First-principles data

crystal; space group; system; experimental value; method; result
ordered K1.5Li1.5P; P3m1; -; -; HSE; calculated smallest valence-to-conduction band separation at the same k-point 0.39 eV
theta-iron carbide; -; -; volume = 9.68 Å³/atom (180 K, diffraction); r²SCAN; mean atomic volume 9.6 Å3/atom
K2SrCd2O4; C2/m; -; -; AFQMC on cohesion (against r2SCAN); auxiliary-field quantum Monte Carlo correction to the cohesive energy -0.05 eV per atom
Mn5Co3; P4/mmm; -; -; r²SCAN; "exothermicity of the N2 uptake reaction 2.01 eV per molecule; relative mass taken up as N2 in the first step 7.2 %"
Ag2MgSiTe4; I-4; -; -; r2SCAN+rVV10; net magnetization 0.00 Bohr magnetons per atom
AlSbO3; R-3; (0001) surface; -; r2SCAN+rVV10; surface energy σ 0.13 J/m2
LaTh3Bi4; Cmmm; -; -; r²SCAN; bulk modulus B0 69 GPa
Mn2CoGa; Fm-3m; -; Mn2CoGa (F-43m): saturation moment per atom = 0.5125 μB (polycrystal, 5 K, SQUID VSM magnetisation); r²SCAN; "largest site-resolved magnetic moment 3.44 μ_B; net magnetization 1.91 T; absolute value of the spin polarization at EF 5 %; lowest energy among non-FM spin configurations, referenced to FM 87 meV per magnetic atom"
Cr3GaN; P-4m2; -; -; PBEsol+DMFT at 600 K with a fixed double counting, paramagnetic; "paramagnetic DMFT band gap 0.0 eV; effective mass enhancement from dynamical mean-field theory 3.17; Sommerfeld coefficient γ per formula unit from DMFT 43.5 mJ/(mol K²); highest DMFT-calculated instantaneous local moment along the quantization axis 2.66 μ_B; largest long-lived local moment along one axis in paramagnetic DMFT 1.70 μ_B"
KNiH3; P63/mmc; -; -; r²SCAN; mean atomic volume 12.5 Å3/atom
Pb9TiO11; P4; -; -; r2SCAN+rVV10; "modulus of rigidity 20 GPa; Young modulus 49 GPa"
TiVGaC; P63mc; -; -; r²SCAN; "r2SCAN full-QHA average linear CTE at 300 K 8.2 ppm/°C; degree of cancellation of the positive thermal expansivity contribution by negative-γ phonon modes at T = 300 K (r2SCAN meta-GGA) 0.00 %; minimum principal CTE α_min at 300 K (r2SCAN) 5.2 ppm/°C; r2SCAN linear thermal expansion coefficient (LTEC) along the direction of maximum expansion at 300 K 9.2 ppm/°C"